{"compound": "Fe1 Hf2 In1", "space_group": "P4/mmm, No. 123", "system": "substitutional Co impurity at the Fe site (CoFe), 12.5% Co doping", "method": "r²SCAN", "density of states N(E) averaged over approximately EF ± 0.4 eV [states/eV per atom]": 0.722, "spin polarization near EF [%]": 9.60, "total spin moment ms of the cell [μ_B]": 5.304, "largest atomic spin magnetic moment [μ_B]": 1.344}
{"compound": "(110)-oriented Mg1 Rh5 Zn4 surface", "space_group": "P4/mmm, No. 123", "system": "4.2 Å slab", "method": "HSE06", "density of states N(E) averaged over approximately EF ± 0.2 eV [states/eV per atom]": 0.506}
{"compound": "In1 Pd4 Sb3", "system": "film with its surfaces parallel to the (010) planes, thickness ≈ 11 Å, indices referred to the ordered cell", "method": "HSE06", "calculated Eg [eV]": 0.00}
{"compound": "Mn3 Ru1 S6", "space_group": "R-3, No. 148", "system": "neutral Mn vacancy (VMn) (site 1 of 2), 30-atom host supercell, chemical potentials taken from the elemental phases", "method": "PBEsol", "remark": "not the ground state", "E_f [eV]": 2.12}
{"compound": "Ca1 La2 Se4", "space_group": "P2/m, No. 10", "system": "neutral Ca-on-La antisite defect (CaLa) (site 1 of 2), supercell size: 28 atoms", "method": "LDA", "remark": "doubtful", "total spin moment ms of the cell [μ_B]": 0.338, "largest atomic spin magnetic moment [μ_B]": 0.077}
{"compound": "TiVS3", "space_group": "P21/m", "system": "(100) surface, 11.4 Å film", "method": "BEEF-vdW", "E_vac − EF [eV]": 5.17}
{"compound": "Fe1 Ge2 La1", "space_group": "P2_1/m, No. 11", "method": "r²SCAN+rVV10", "density of states N(E) averaged over approximately EF ± 0.4 eV [states/eV per atom]": 0.543}
{"compound": "AlBSb2", "space_group": "I-42d", "method": "WC", "remark": "doubtful: it includes the strain energy of another functional's geometry", "mixing enthalpy with respect to P42/mnm AlSb and P42/mnm BSb [meV/atom]": 179.9}
{"compound": "hcp Al", "method": "r²SCAN", "density of states N(E) averaged over approximately EF ± 0.4 eV [states/eV per atom]": 0.381}
{"compound": "(11-20)-oriented F6 Pd1 Sr1 surface", "space_group": "R-3m, No. 166", "system": "10.9 Å slab", "method": "HISS", "calculated Eg [eV]": 5.08}
{"compound": "At2 Sn1", "space_group": "P6_3mc, No. 186", "system": "two-dimensional (2D) nanosheet, 3 monolayers", "method": "N12-SX", "calculated Eg [eV]": 1.82}
{"compound": "In1 Sc1", "space_group": "P4/mmm, No. 123", "system": "neutral In vacancy (VIn), supercell size: 32 atoms", "method": "PBEsol", "density of states N(E) averaged over approximately EF ± 0.4 eV [states/eV per atom]": 0.938}
{"compound": "(101)-oriented Pd4 Rh1 Y5 surface", "space_group": "P4/mmm, No. 123", "system": "13.5 Å slab", "method": "HSE06", "remark": "doubtful: it includes the strain energy of another functional's geometry", "E_surf [J/m²]": 1.37}
{"compound": "SnZnSe2", "space_group": "Pmmn", "system": "neutral O interstitial, 32-atom cell, from the pure elements", "method": "MACE-MPA-0 (machine-learned potential)", "E_f [eV]": -0.90}
{"compound": "Ba1 P3 Zn3", "space_group": "Pm-3n, No. 223", "system": "neutral P vacancy (VP), supercell size: 28 atoms", "method": "r²SCAN+SOC", "density of states N(E) averaged over approximately EF ± 0.4 eV [states/eV per atom]": 0.210}
{"compound": "(100)-oriented Pt1 Te5 surface", "space_group": "Cmmm, No. 65", "system": "6.2 Å slab", "method": "MS-B86bl", "density of states N(E) averaged over approximately EF ± 0.2 eV [states/eV per atom]": 0.589}
{"compound": "Al1 W1", "system": "film with its surfaces parallel to the (001) planes, slab thickness ca. 12 Å, Miller indices {100} in the underlying cubic lattice, Pt substitution at the outermost Al positions", "method": "optB86b-vdW", "density of states N(E) averaged over approximately EF ± 0.2 eV [states/eV per atom]": 0.687}
{"compound": "Al3 Ga1 Ni8 Sc2 Ti2", "space_group": "Cm, No. 8", "method": "r²SCAN", "mass per unit volume [g/cm³]": 6.104, "nearest-neighbor distance averaged over all atoms [Å]": 2.457, "a [Å]": 17.13, "cell length b [Å]": 4.022, "length of lattice vector c [Å]": 6.968, "cell angle beta (conventional cell) [°]": 114.0}
{"compound": "La1 Mg1 Pd1", "space_group": "P-62m, No. 189", "method": "r²SCAN", "density of states N(E) averaged over approximately EF ± 0.2 eV [states/eV per atom]": 0.701}
{"compound": "Au1 La1 O3", "space_group": "P2_1/m, No. 11", "method": "HSEsol", "calculated Eg [eV]": 3.35}
{"compound": "CaPtP", "space_group": "P213", "system": "(110) surface, 8.7 Å film", "method": "PBEsol", "calculated Eg [eV]": 0.00}
{"compound": "(10-10)-oriented Ag1 In3 La3 Rh2 surface", "space_group": "P-62m, No. 189", "system": "13.1 Å slab", "method": "r²SCAN", "E_vac − EF [eV]": 2.66}
{"compound": "karrooite (MgTi2O5)", "system": "substitutional Ag impurity at the Mg site (AgMg), 1-in-6 replacement", "method": "PBEsol", "substitutional energy [eV]": 6.81}
{"compound": "fergusonite LaNbO4", "space_group": "C2/c, No. 15", "method": "DD-RSH-CAM", "calculated largest energy gap near the Fermi level [eV]": 6.380, "calculated energy gap between occupied and unoccupied states [eV]": 6.380, "expt.": "optical gap 4.35 eV (from a fit that allows for excitons, at an unstated temperature, by diffuse reflectance, on a powder)"}
{"compound": "Cl2 Cr1 O2 Tl1", "space_group": "Pmm2, No. 25", "method": "r²SCAN+rVV10", "largest atomic spin magnetic moment [μ_B]": 2.622}
{"compound": "In2 Se4 Zn1", "space_group": "P3m1, No. 156", "method": "PET-OMat-S+D3(BJ) (machine-learned potential)", "lowest ω_opt(Γ) (< 0 if imaginary) [cm⁻¹]": 22.09}
{"compound": "Hf3Rh2In3", "space_group": "P-62m", "system": "Ir substituting for Rh, 1 in 6", "method": "GAM", "density of states N(E) averaged over approximately EF ± 0.4 eV [states/eV per atom]": 0.569}
{"compound": "Au3 Cr1", "space_group": "I4/mmm, No. 139", "system": "neutral N in an interstitial position (N_{i}), supercell size: 32 atoms", "method": "r²SCAN", "largest displacement of a host atom [Å]": 0.282}
{"compound": "Br3 Cl1 Cs2 I2 Sn1", "space_group": "Fmm2, No. 42", "method": "r²SCAN", "volume [Å^3/atom]": 39.4}
{"compound": "(110)-oriented Al2 Cr1 Mn1 surface", "space_group": "P4mm, No. 99", "system": "6.1 Å slab", "method": "r²SCAN+rVV10", "E_vac − EF [eV]": 4.67}
{"compound": "Pb3 S1 Se3 Sn1", "space_group": "Pmm2, No. 25", "system": "neutral Pb vacancy (VPb) (site 1 of 3), 32-atom host supercell, chemical potentials taken from the elemental phases", "method": "r²SCAN", "remark": "doubtful", "E_f [eV]": 1.60}
{"compound": "(110)-oriented Ca1 I4 Li2 surface", "space_group": "C2/m, No. 12", "system": "4.3 Å slab", "method": "r²SCAN", "calculated minimum direct energy gap [eV]": 4.334}